Simulation summary

HSE gives Ag₂HgGeO₄ in No. 5 a calculated E_g of 1.17 eV. r²SCAN predicts that Ag2ZnSnSe2Te2 in C2 has a mean distance between the tin site and the 4 closest atoms of 2.688 Å. GGA-PBEsol gives Na₄Y₂ScInS₈ in No. 12 (lattice parameters set to Na₄Y₂ScInSe₈ values) a directionally averaged hole effective mass (harmonic mean) of 0.530 m_e. r²SCAN gives Y₂TiPd₆ in No. 191 (remark: doubtful) a net magnetic moment μ of 0.13 μ_B/atom. r²SCAN predicts that AcRuCoO6 in P312 (-3% biaxial strain in the (10-10) plane, other dimensions held) has a mean NN distance of 1.921 Å, a shortest Ru nearest-neighbour distance of 1.906 Å and a largest Ru–ligand distance in the first coordination shell of 1.913 Å. MACE-MPA-0 (machine-learned potential) gives YSc₂In₂N₅ in No. 15 a cell volume per atom of 12.8 Å³/atom. LDA gives beta-PbO in No. 57 an onset of the high-absorption region (α ≥ 10/μm) of 2.567 eV, a reflectivity at 589 nm of 28.07 %, a real refractive index (589 nm) of 3.253, an Im(ñ) at 589 nm of 0.022, a real refractive index (193 nm) of 1.733 and an Im(ñ) at 193 nm of 1.659. Experimentally, PbO (Pbcm) has a refractive index of 2.51 (massicot, at 589 nm). rVV10 predicts that C6H10N22O4 in P-1 (at 3 GPa) has a calculated lowest direct bandgap of 2.405 eV. HSE gives Ti₃WSe₃Te₅ in No. 156 a density of electronic states g(E) within roughly 0.4 eV on either side of the Fermi level of 0.150 states/eV per atom. rev-vdW-DF2 predicts that Hf₂Ti₂SnS₁₀ in No. 12 (at 6 gigapascals) has a calculated E_g of 0.00 eV. r2SCAN0 gives Cu₂NbVO₆ in No. 146 (-1.5% uniaxial deformation along [0001]) a calculated E_g of 2.35 eV. PBEsol+DMFT predicts that BaFeSbO₆ in No. 149 has a maximum PM-phase persistent d-shell moment of 2.925 Bohr magnetons and a largest instantaneous d-electron local moment of 3.180 Bohr magnetons. vdW-DF-cx gives In₇P₅As₂ in No. 119 (+1.5% equibiaxial strain in (100)) (remark: doubtful: the gap is so narrow that the bands may be crossed or inverted) a calculated lowest direct bandgap of 0.094 eV. LDA gives TaP in I41md (-3% biaxial strain in the (100) plane) a calculated E_g of 0.00 eV. In experiments on unstrained TaP (I41md), the band gap is 0 eV (metallic, no gap). PBEsol+DMFT predicts that Fe₂Rh₅Pt in No. 139 (+3% equibiaxial strain in (001)) has a calculated E_g of 0.00 eV. non-SCC DFTB (tight binding) gives moganite (SiO₂) (+1.5% shear, axes [010] and [001]) a strain energy of 0.002 meV/atom and a shearing stress of 0.011 GPa.